Simulation summary

- CdSb2O6 (space group P-31m): PBEsol density 6.455 g/cm³, mean distance to the nearest neighbour 2.042 Å, lattice constant a 5.279 Å, lattice constant c 4.816 Å, mean distance from the Cd site to its 6 nearest neighbours 2.335 Å [expt.: a = 5.24, c = 4.796 Å (powder XRD)]
- PtCu2Al (space group Fm-3m): r2SCAN density of states within about 0.2 eV of the Fermi level 0.303 states/eV per atom, mean Fermi velocity 10.76 10⁵ m/s, Drude plasma energy (mean over directions) 8.460 eV, resistivity times mean free path, ρλ (mean over directions) 7.454 10⁻¹⁶ Ω m²
- zinc-blende AlP (space group F-43m), +1% uniaxial strain along [111]: PET-OMAD-S (machine-learned potential) volume 20.6 Å³/atom
- MoVC2 (space group P-3m1): PBE density of states within about 0.2 eV of the Fermi level 0.730 states/eV per atom, mean Fermi velocity 3.107 10⁵ m/s
- rhombohedral Sb (space group R-3m), -1% biaxial strain in the (0001) plane: r2SCAN Drude plasma energy (mean over directions) 2.186 eV, Drude plasma energy (in the basal plane) 2.417 eV, Drude plasma energy (along c) 1.630 eV, resistivity times mean free path, ρλ (mean over directions) 89.03 10⁻¹⁶ Ω m², resistivity times mean free path, ρλ (in the basal plane) 76.56 10⁻¹⁶ Ω m², resistivity times mean free path, ρλ (along c) 132.1 10⁻¹⁶ Ω m²
- L12 MgAg3 (space group Pm-3m): WC density of states within about 0.2 eV of the Fermi level 0.272 states/eV per atom, mean Fermi velocity 13.13 10⁵ m/s
- tetragonal ZrH2: PBEsol resistivity from phonons at 300 K (in the basal plane) 12.88 μΩ cm, resistivity from phonons at 300 K (along c) 12.26 μΩ cm, electron-phonon coupling constant λ 0.185, electrons' mean free path at 300 K 16.53 nm
- Ni2AgGe (space group Fm-3m): PET-OMat-S (machine-learned potential) elastic constant C11 142.1 GPa, elastic constant C12 144.6 GPa, elastic constant C44 1.55 GPa
- MgCNi3 (space group Pm-3m), -2.4% biaxial strain in the (001) plane: PBEsol density of states within about 0.2 eV of the Fermi level 0.833 states/eV per atom, Drude plasma energy (mean over directions) 3.457 eV, Drude plasma energy (in the basal plane) 3.467 eV, Drude plasma energy (along c) 3.436 eV, resistivity times mean free path, ρλ (mean over directions) 10.63 10⁻¹⁶ Ω m², resistivity times mean free path, ρλ (in the basal plane) 10.78 10⁻¹⁶ Ω m² [expt.: unstrained MgCNi3 (Pm-3m): plasma energy = 2.11 eV (polycrystal, 300 K, Drude-Lorentz fit to infrared conductivity)]
- ordered Sc0.5In0.5N (space group R3m), uniaxial strain ε = +2.25% along [11-20]: PBEsol on HSE06 bands with spin–orbit coupling electron mobility at 300 K (mean over directions) 818.7 cm²/(V s), electron mobility at 300 K (along the stress) 965.9 cm²/(V s), electron mobility at 300 K (across the stress, on average) 745.1 cm²/(V s), hole mobility at 300 K (mean over directions) 43.06 cm²/(V s), hole mobility at 300 K (along the stress) 35.91 cm²/(V s), hole mobility at 300 K (across the stress, on average) 46.63 cm²/(V s)
- B2NP (space group I-42d): GFN1-xTB (tight binding) lowest optical phonon at the zone centre (negative if imaginary) 377.9 cm⁻¹
- NbC (space group P-6m2), lattice parameters set to NbN values: PBEsol density of states within about 0.2 eV of the Fermi level 0.718 states/eV per atom, mean Fermi velocity 4.123 10⁵ m/s, shear modulus (Hill average) 131.5 GPa, Young's modulus (Hill average) 352.1 GPa, elastic constant C11 592.6 GPa, elastic constant C12 260.1 GPa [expt.: unstrained NbC (Fm-3m): shear modulus = 182 GPa, Young's modulus = 580 GPa]